Computed values

Al3FeCo2Ni2 [I4mm], +0.8% uniaxial strain along [100] / DFT (PBEsol) / mean atomic volume: 11 Å3/atom
Mg3CdZn2O6 [Cm] / MACE-MPA-0 (machine-learned potential) / mean atomic volume: 13 Å3/atom
Pb2Ge5Si5 [P3m1], +0.8% biaxial strain in the (0001) plane / MACE-MPA-0 (machine-learned potential) / mean atomic volume: 25 Å3/atom
Ti3Co3Cu2Al4 [C222] / MACE-MPA-0 (machine-learned potential) / mean atomic volume: 14 Å3/atom
GeSi4C [Imm2], +1% uniaxial strain along [001] / PET-OMat-S (machine-learned potential) / mean atomic volume: 17 Å3/atom
L12 PtAu3, +0.5% uniaxial strain along [111] / r2SCAN meta-GGA / mean atomic volume: 17 Å3/atom
Mo2PtNi [Pmmm] / DFT (PBEsol) / mean atomic volume: 14 Å3/atom
Mn3AuZn2 [Cmmm] / MACE-MPA-0 (machine-learned potential) / mean atomic volume: 15 Å3/atom
Ti2TaCu3 [P3m1], at 15 GPa / PET-MAD-S 1.6 (machine-learned potential) / mean atomic volume: 13 Å3/atom
Co6Pd [P-3m1] / DFT (PBEsol) / mean atomic volume: 11 Å3/atom
Co2GeSi [P4/mmm] / AM05 / mean atomic volume: 11 Å3/atom
diamond-cubic germanium, at 1.5 GPa / PET-MAD-S 1.6 (machine-learned potential) / mean atomic volume: 22 Å3/atom [expt.: Ge (Fd-3m) at ambient pressure: volume = 22.63 Å³/atom (298 K, diffraction)]
BST50 (BaSrTi2O6) [Fm-3m] / DFT (PBEsol) / mean atomic volume: 12 Å3/atom
MgCuNF [P3m1] / DFT (PBEsol) / mean atomic volume: 13 Å3/atom
copper thiophosphate (Cu3PS4) [Pm] / r2SCAN meta-GGA / mean atomic volume: 17 Å3/atom [expt.: Cu3PS4 (Pmn21): volume = 17.52 Å³/atom (diffraction)]
tetragonal scheelite BiVO4 [I41/a], -1.5% uniaxial strain along [110] / DFT (PBEsol) / mean atomic volume: 13 Å3/atom [expt.: unstrained BiVO4 (Pbcn): volume = 13.51 Å³/atom (diffraction)]
Hg2SSe [P-4m2], -0.5% uniaxial strain along [001] / Stillinger-Weber (force field) / mean atomic volume: 27 Å3/atom
Cu3ZnS4 [P3m1] / r2SCAN meta-GGA / mean atomic volume: 18 Å3/atom
AlBN2 [P-4m2], -2% biaxial strain in the (100) plane / DFT (PBE) / mean atomic volume: 8 Å3/atom
calcium titanate (CaTiO3) [Imma] / r2SCAN meta-GGA / mean atomic volume: 11 Å3/atom [expt.: CaTiO3 (Pnma): volume = 11.18 Å³/atom (diffraction)]
WMo3N4 [Fmm2], +0.8% uniaxial strain along [010] / PET-MAD-S 1.6 (machine-learned potential) / mean atomic volume: 10 Å3/atom
CsCdI2Br [Fmmm] / PBE+SOC / mean atomic volume: 41 Å3/atom
LiIn7 [P-6m2] / DFT-LDA / mean atomic volume: 24 Å3/atom
Hg6SSe3Te2 [P3m1] / DFT-LDA / mean atomic volume: 29 Å3/atom